Computed values

| formula | symmetry | system | method | remark | result | experiment |
|---|---|---|---|---|---|---|
| Y₂CSe | - | (112̄0)-oriented slab, ca. 7 Å thick, in the ordered crystal's own setting, outermost Se sites occupied by S | PBE | - | electron affinity χ 2.36 eV | - |
| B2 FeCo | - | Mn_Fe defect, substituted fraction x = 1/16 | PBE | - | lattice parameter along the a axis 2.849 Å; doped-site bond distance d_avg, averaged over the 8 nearest neighbours 2.486 Å; change in average atomic volume 0.316 % | - |
| (001)-oriented TiO₂ surface | Pnma, #62 | film 18.1 angstroms in thickness | AM05 | - | ionization potential (IP) 6.20 eV | TiO2 (P42/mnm): ionisation energy = 7.36 eV (single crystal, (001) face, photoelectron spectroscopy) |
| Sb₄Se₃Te₃ | Pm, #6 | nanosheet, 1 layer thick | PBE+D3(BJ) | doubtful | cleaving energy 0.42 J/m^2 | - |